Simulation summary

[SevenNet-0 (machine-learned potential)] Ba2SnO2Te2 [P21/m, monoclinic]: lowest optical phonon at the zone centre (negative if imaginary) = 25.91 cm⁻¹
[r²SCAN] MgZn2InGaO6 [Pm], +1% biaxial strain in the (001) plane: lattice constant a = 5.796 Å, lattice constant b = 3.339 Å, lattice constant c = 13.80 Å, density = 5.468 g/cm³, mean distance to the nearest neighbour = 1.972 Å, shortest distance from In to its first shell of neighbours = 2.012 Å
[GLLB-SC] Nb2MoO8 [Cmm2, orthorhombic], at 2.5 GPa: hole mass (harmonic mean over directions) = 2.682 m_e
[GGA-PBEsol] MgV3N [Pm-3m, cubic], lattice fixed to that of MgTi3N: density of states within about 0.2 eV of the Fermi level = 1.228 states/eV per atom, spin polarisation near the Fermi level = -5.00 %, shear modulus (Hill average) = 29.62 GPa, Young's modulus (Hill average) = 80.69 GPa, elastic constant C11 = 116.9 GPa, elastic constant C12 = 87.79 GPa
[r²SCAN] MgHf4N5 [Immm, orthorhombic], lattice fixed to that of MgTi4N5: bulk modulus = 503 GPa
[MACE-MPA-0 (machine-learned potential)] Ir7In [Fm-3m]: shear modulus (Hill average) = 162.6 GPa, Young's modulus (Hill average) = 419.8 GPa, elastic constant C11 = 496.3 GPa, elastic constant C12 = 253.3 GPa, elastic constant C44 = 197.7 GPa, Poisson's ratio (Hill average) = 0.291
[GGA-PBEsol] Pt2Cu3 [R-3m], on the lattice of Co2Cu3: density of states within about 0.2 eV of the Fermi level = 0.349 states/eV per atom
[HSE] boron antimonide [P42/mnm, tetragonal]: calculated band gap = 1.1 eV
[r²SCAN] ZrTiSi2 [Pmm2, orthorhombic], at 9 GPa: longest distance from Ti to its first shell of neighbours = 3.037 Å, change in volume = -7.749 %
[GGA-PBEsol] V4Mn5 [I4/mmm, tetragonal]: volume = 11 Å³/atom
[PET-MAD-S 1.6 (machine-learned potential)] BaZnPb6 [P4/mmm, tetragonal]: elastic constant C11 = 39.47 GPa, elastic constant C12 = 38.92 GPa, elastic constant C13 = 30.86 GPa, elastic constant C33 = 55.53 GPa, elastic constant C44 = -5.25 GPa
[LAK] OsGaO4 [P21/c, monoclinic]: density of states within about 0.4 eV of the Fermi level = 0.493 states/eV per atom
[GGA-PBEsol] DyPd5Ge2 [Immm, orthorhombic]: formation energy = -0.7 eV/atom
[r²SCAN] potassium metatantalate [Cmmm, orthorhombic]: calculated band gap = 2.7 eV [measured: KTaO3 (Pm-3m): band gap 3.5 eV (n-type)]
[r²SCAN] NbV4Rh5 [P4/mmm]: calculated band gap = 0.0 eV
[MACE-MPA-0 (machine-learned potential)] IrGe [P63/mmc, hexagonal]: volume = 17 Å³/atom [measured: IrGe (Pnma): volume 15.37 Å³/atom (diffraction)]
[PBEsol+SOC] VPt3 [P63/mmc, hexagonal], ferromagnetic configuration: density of states within about 0.2 eV of the Fermi level = 1.125 states/eV per atom, largest spin moment on one atom = 0.409 μB, largest orbital moment on one atom, in size = 0.014 μB [measured: VPt3 (phase not stated): ordered moment 1 μB (for V, 1.7 K, atomically ordered)]
[HSE] LiVSe2 [R3m, rhombohedral], biaxial ε∥ = +0.75%, (0001) plane: volume = 17 Å³/atom
[r²SCAN] HfAg5 [P4/mmm, tetragonal]: calculated band gap = 0.0 eV
[SevenNet-l3i5 (machine-learned potential)] AuRhO2 [R-3m, rhombohedral]: volume = 13 Å³/atom
[G0W0+BSE] PbH4 [C2/c, monoclinic], at 2 GPa: refractive index at 589 nm with excitons = 2.089
[GLLB-SC] BaNa2GeSSe3 [Cm], +1% biaxial strain in the (001) plane: hole mass (harmonic mean over directions) = 1.181 m_e
[MACE-MPA-0 (machine-learned potential)] PbSi4O9 [C2, monoclinic]: bulk modulus = 137 GPa
[HSE06+D3(BJ)] SnZrSe2Te2 [Cm, monoclinic], biaxial ε∥ = -2.4%, (100) plane: calculated band gap = 0.0 eV
[GGA-PBEsol] HfO [P-62m]: density of states within about 0.2 eV of the Fermi level = 0.034 states/eV per atom, shear modulus (Hill average) = 135.0 GPa, Young's modulus (Hill average) = 337.7 GPa, elastic constant C11 = 390.1 GPa, elastic constant C12 = 116.7 GPa, elastic constant C13 = 157.5 GPa
[BLYP] Pb2MgZnS4 [Pmmm, orthorhombic], lattice fixed to that of Pb2MgZnSe4: density of states within about 0.2 eV of the Fermi level = 0.141 states/eV per atom
[MACE-MPA-0 (machine-learned potential)] Sc3GaO [C2/c, monoclinic]: lowest optical phonon at the zone centre (negative if imaginary) = 77.68 cm⁻¹
[GGA-PBEsol] In2Ga3Al3As8 [P3m1, trigonal], P3m1 ordered phase, 30% dissimilar pairs: energy relative to the P3m1 order with 20% unlike pairs = 0.031 meV/atom
[LAK] NaLi2MoO4 [P-42c, tetragonal] (remark: doubtful: it includes the strain energy of another functional's geometry): energy relative to the I-42m order = 24.15 meV/atom
[r²SCAN] Ni2CuSn [P4/mmm]: elastic constant C13 = 141.9 GPa, elastic constant C33 = 225.2 GPa, elastic constant C44 = 87.72 GPa, Poisson's ratio (Hill average) = 0.323, longitudinal speed of sound in a polycrystal = 5.181 km/s, transverse speed of sound in a polycrystal = 2.648 km/s
[r²SCAN] PdIn [Pm-3m, cubic], biaxial ε∥ = +2.4%, (110) plane: density = 10.25 g/cm³, mean distance to the nearest neighbour = 2.812 Å, shortest distance from In to its first shell of neighbours = 2.812 Å, longest distance from In to its first shell of neighbours = 2.901 Å, strain normal to the (110) plane = -2.399 %
[GGA-PBEsol] In2TaPO8 [Cmmm, orthorhombic], at 6 GPa: volume = 11 Å³/atom